First-principles data

Task: estimate the r²SCAN result for Ca₆NiP₄ in P6₃mc.
Answer: volume 23 Å³/atom

Task: estimate the GGA-PBE result for BaBe2SiAs in I4mm.
Answer: volume 20 Å³/atom

Q: What does r²SCAN give for NaVTeO₆ in P2₁?
A: The volume is 12 Å³/atom.

Task: estimate the HSE result for MnP-type ruthenium monophosphide.
Answer: volume 13 Å³/atom

Task: estimate the vdW-DF-cx result for AgNbCl6 in P312.
Answer: volume 24 Å³/atom

Task: estimate the r²SCAN result for NaRuO₃ in Pnma.
Answer: volume 11 Å³/atom

Q: What does r²SCANh give for chalcopyrite copper aluminum selenide in I-42d?
A: The volume is 22 Å³/atom.
In experiments on it, the volume is 21.54 Å³/atom (diffraction).

Task: estimate the r²SCAN result for NaCuSiF6 in P-31c.
Answer: volume 12 Å³/atom

Task: estimate the optB86b-vdW result for H₃Br₄O₂Cl in P1.
Answer: volume 23 Å³/atom

Task: estimate the GGA-PBE result for Na₂AlCrO₄ in Pmc2₁.
Answer: volume 10 Å³/atom

Q: What does r²SCAN give for RbCaAs in P-6m2?
A: The volume is 39 Å³/atom.

Task: estimate the r²SCAN+rVV10 result for TlAgCdSe₂ in P2/m.
Answer: volume 26 Å³/atom

Task: estimate the r²SCAN result for La₃Co₂Sn₇ in Cmmm.
Answer: volume 25 Å³/atom
Experimentally, it has a volume of 24.28 Å³/atom (diffraction).

Q: What does r²SCAN+rVV10 give for BaF2 in P63/mmc?
A: The volume is 16 Å³/atom.
In experiments on BaF2 (Fm-3m), the volume is 19.86 Å³/atom (diffraction).

Q: What does r²SCAN give for PtPbBi in P213?
A: The volume is 26 Å³/atom.

Q: What does GGA-PBE give for Ti2O2N in Pnma?
A: The volume is 9 Å³/atom.

Q: What does GGA-PBE give for Ni₂BeAs in Pmmn?
A: The volume is 11 Å³/atom.

Q: What does r²SCAN+rVV10 give for Mn₂FeCl₇ in P-1?
A: The volume is 21 Å³/atom.

Task: estimate the r²SCAN+rVV10 result for ordered RaI₀.₅Br₁.₅ in Pmn2₁.
Answer: volume 38 Å³/atom

Task: estimate the r²SCAN+rVV10 result for KZn₃Sb₂As in P4/nmm.
Answer: volume 24 Å³/atom

Q: What does r²SCAN+rVV10 give for copper(II) chloroaluminate (CuAl₂Cl₈) in C2/m?
A: The volume is 26 Å³/atom.
When CuAl2Cl8 (P21/c) is measured, the volume is 27.25 Å³/atom (diffraction).

Q: What does HSE give for polar orthorhombic zirconium(IV) oxide?
A: The volume is 11 Å³/atom.
When ZrO2 (Pca21) is measured, the volume is 11.28 Å³/atom (diffraction).

Task: estimate the r²SCAN result for Cu₂BeSiTe₄ in P-42m.
Answer: volume 25 Å³/atom

Q: What does r²SCAN give for EuYN₂ in P4/mmm?
A: The volume is 15 Å³/atom.

Q: What does GGA-PBE give for gadolinium orthoborate (GdBO₃) in P2₁/c?
A: The volume is 10 Å³/atom.
In the lab, GdBO3 (P63/mmc) shows a volume of 12.60 Å³/atom (diffraction).

Q: What does r²SCAN+U give for VReCl₆ in P-31m?
A: The volume is 28 Å³/atom.

Q: What does r²SCAN+rVV10 give for PdPt2Cl6 in C2/m?
A: The volume is 23 Å³/atom.

Q: What does GGA-PBE give for ZrBe₂H₂ in P-3m1?
A: The volume is 8 Å³/atom.

Task: estimate the r²SCAN result for Ba₂UO₂(PO₄)₂ in C2/m.
Answer: volume 16 Å³/atom
Experiment gives it a volume of 15.35 Å³/atom (293 K, diffraction).

Task: estimate the GGA-PBE result for Cs₂NaGaAs₂ in Ibam.
Answer: volume 33 Å³/atom

Q: What does r²SCAN+U give for Sr₅Cr₅O₁₄ in R-3m?
A: The volume is 13 Å³/atom.

Q: What does r²SCAN give for NbFeCo in Cmcm?
A: The volume is 14 Å³/atom.